B1 RbF
functional: HSEsol
calculated energy gap: 7.62 eV
expt.: band gap = 10.3 eV (NaCl structure)

Tl3VS4 in I-43m, on the r2SCAN+rVV10 structure
functional: G₀W₀@PBE
calculated energy gap: 2.93 eV
expt.: band gap = 1.76 eV (cubic, photoconductivity)

Cu12Sb4S13 tetrahedrite
functional: r2SCAN+D3
calculated energy gap: 0.00 eV

Ga4SnSe7 (gallium tin selenide) in Pc, no. 7
functional: AM05
calculated energy gap: 1.65 eV
expt.: band gap = 2.55 eV

hexagonal GaS
functional: r2SCAN+rVV10
calculated energy gap: 1.86 eV
expt.: band gap = 2.55 eV (derivative of transmittance and reflectance spectra)

monoclinic La2Ti2O7
functional: r2SCANh
calculated energy gap: 4.22 eV
expt.: optical gap = 4.0 eV

columbite NiNb2O6
functional: HSEsol
calculated energy gap: 4.05 eV
expt.: band gap = 2.2 eV (columbite-type orthorhombic)

Rb3Ta2AsS11 in Cc
functional: HSE06+D3
calculated energy gap: 2.77 eV
expt.: optical gap = 2.21 eV (powder, electronic absorption spectroscopy)